* tetragonal SnCdTl2Te4 (No. 121): r2SCAN+rVV10 volume per atom 32.8 Å3/atom [experiment: volume 32.02 Å³/atom (175 K, diffraction)]
* Ag2BiTeI3 (Pm): r2SCAN+D4 D_calc 5.98 g/cc
* tetragonal AuSrF (No. 129): DFT (r2SCAN) D_calc 8.09 g/cc, formation energy with respect to competing phases 91 meV/atom, energy of cohesion 4.46 eV/atom
* tetragonal ZnCa2N2 (No. 139): evGW0 calculated Eg 2.04 eV [experiment: optical gap 1.6 eV (roughly, an indirect gap, at 300 K, by diffuse reflectance, on a polycrystal)]
* spinel-type AlFe2O4: DFT (r2SCAN) max. atomic moment 3.75 Bohr magnetons, magnetic polarization J 1.49 T, magnitude of the spin polarization at the Fermi level 100 %, ferromagnetic stabilization energy relative to the lowest competing magnetic order 22 meV per magnetic atom
* Li2SiTeO6 (Pnn2): r2SCAN+rVV10 bulk elastic modulus 150 GPa
* hexagonal SrBaK2As2 (No. 187): a learned potential, harmonic, on a structure that the potential relaxed and DFT didn't wavenumber of the lowest-lying q = 0 optical phonon computed with an ML potential (negative for an unstable mode) 68 cm⁻¹, highest Γ-point phonon frequency without LO-TO splitting (machine-learning potential) 152 cm⁻¹, lowest vibrational wavenumber among modes that double the unit cell (machine-learned force field, negative when imaginary) 22 cm⁻¹, largest imaginary phonon frequency from a machine-learning potential (given as negative, 0 if none) 0 cm⁻¹, highest phonon frequency from a machine-learned interatomic potential 176 cm⁻¹, mean phonon frequency ⟨ω⟩ (MLIP) 104 cm⁻¹
* tetragonal Sn3Pb6S10 (No. 119): DFT (r2SCAN) volume per atom 26.9 Å3/atom
* orthorhombic AgCsS (No. 63): optB86b-vdW enthalpy of formation -0.75 eV/atom
* tetragonal CrKS (No. 129): DFT (r2SCAN) max. atomic moment 3.65 Bohr magnetons, magnetic polarization J 0.00 T, magnitude of the spin polarization at the Fermi level 0.0 %, ferromagnetic stabilization energy relative to the lowest competing magnetic order -506 meV per magnetic atom
* tetragonal Ni3Zr2As2Te (No. 119): DFT (r2SCAN) calculated Eg 0.00 eV
* Ga(SO4)F (Cm): a fit to the RPA's screening (on r2SCAN's bands) range-separation parameter 1.43 Å⁻¹
* orthorhombic Nb2KSe4 (No. 25): r2SCAN+rVV10 D_calc 5.07 g/cc, formation energy with respect to competing phases -37 meV/atom, energy of cohesion 4.82 eV/atom, density of states at the Fermi level 0.37 per eV per atom
* BaMg5Sb4 (Pmmn), no spin: r2SCAN+rVV10 enthalpy of formation -0.69 eV/atom
* orthorhombic Ca2NiO6As (No. 36): r2SCAN+U enthalpy of formation -2.20 eV/atom
* cubic BeCo4Fe3 (No. 229): DFT (PBE) enthalpy of formation -0.10 eV/atom
* orthorhombic SnHgF8 (No. 65): r2SCAN+rVV10 enthalpy of formation -1.85 eV/atom
* cubic FeLi4Cl6F (No. 216): r2SCAN+U calculated smallest direct gap 2.29 eV
* tetragonal IrTeBr (No. 131): r2SCAN+rVV10 D_calc 8.31 g/cc, energy of cohesion 4.13 eV/atom, density of states at the Fermi level 0.12 per eV per atom
* trigonal InCdS2Cl (No. 156): vdW-DF-cx volume per atom 22.8 Å3/atom
* NH3S2Cl2 (P1): r2SCAN+D4 magnetic moment 0.00 Bohr magnetons per atom
* tetragonal CeRa2O4 (No. 139): DFT (r2SCAN) magnetic moment 0.00 Bohr magnetons per atom
* tetragonal Mn2Mg4SiO8 (No. 139): r2SCAN+U max. atomic moment 4.14 Bohr magnetons, magnetic polarization J 0.00 T, ferromagnetic stabilization energy relative to the lowest competing magnetic order -68 meV per magnetic atom
* Hg3Te2Cl2 (I213): hybrid DFT (HSE06) calculated smallest direct gap 2.94 eV [experiment: smallest direct gap 2.82 eV (295 K, absorption edge)]
* MnGaAlO4 (Imma): r2SCAN+U magnetic moment 0.00 Bohr magnetons per atom
* monoclinic Fe2B7 (No. 12): r2SCAN, from the Fermi surface mean plasma energy ħω_p 2.02 eV
* monoclinic Al2HgO4 (No. 12): DFT (r2SCAN) D_calc 6.95 g/cc, formation energy with respect to competing phases -6 meV/atom, energy of cohesion 5.20 eV/atom
* GdFeC2 (Amm2): DFT (r2SCAN) D_calc 7.71 g/cc, energy of cohesion 6.21 eV/atom, density of states at the Fermi level 0.09 per eV per atom
* orthorhombic NaLaC2O6 (No. 26): PBE0 calculated smallest direct gap 6.53 eV, D_calc 3.59 g/cc, formation energy with respect to competing phases 25 meV/atom
* Eu2SbAs (R-3m): r2SCAN+U, with Eu²⁺ and U = 5 eV bottom of the unoccupied 4f states (r2SCAN+U) 9.5 eV, energy position of the topmost occupied 4f state from r²SCAN+U -0.7 eV
* cubic AlPtRuSc (No. 216): DFT (r2SCAN) volume per atom 15.1 Å3/atom
* orthorhombic Zn3CuLa (No. 63): DFT (r2SCAN) enthalpy of formation -0.30 eV/atom